1. Sm2O3 [C2/m]: r²SCAN+D3 cell volume per atom 14.8 Å³/atom [experiment: volume 14.97 Å³/atom (diffraction)]
2. BaSrTi2O6 [Fm-3m], on the r2SCAN structure: PBE0 theoretical smallest valence-to-conduction band separation at the same k-point 4.02 eV [experiment: BaSrTi2O6 (alloy, Pm-3m): smallest direct gap 3.96 eV (film, optical transmittance)]
3. MgAl2O4 spinel [Fd-3m]: PBEsol lattice constant a 8.109 Å [experiment: a = 8.084 Å (spinel, powder)]
4. HgCs2Cl4 [Pnma]: RPBE cell volume per atom 44.9 Å³/atom [experiment: volume 35.14 Å³/atom (diffraction)]
5. Nb4Sr5O15 [P-3c1]: r²SCANh (remark: of the electrons alone, at long wavelengths) real part of the refractive index 2.07, refractive index anisotropy (Δn) 0.129
6. delafossite GaCuO2 [R-3m]: PBE0 (remark: the highest of several in any direction) Γ-point LO phonon wavenumber 766 cm^-1
7. zinc-blende CdSe: optB88-vdW lattice constant a 6.172 Å [experiment: a = 6.05 Å (sphalerite, 298 K)]
8. rock-salt AgBr: optB88-vdW cell volume per atom 24.4 Å³/atom [experiment: volume 24.07 Å³/atom (diffraction)]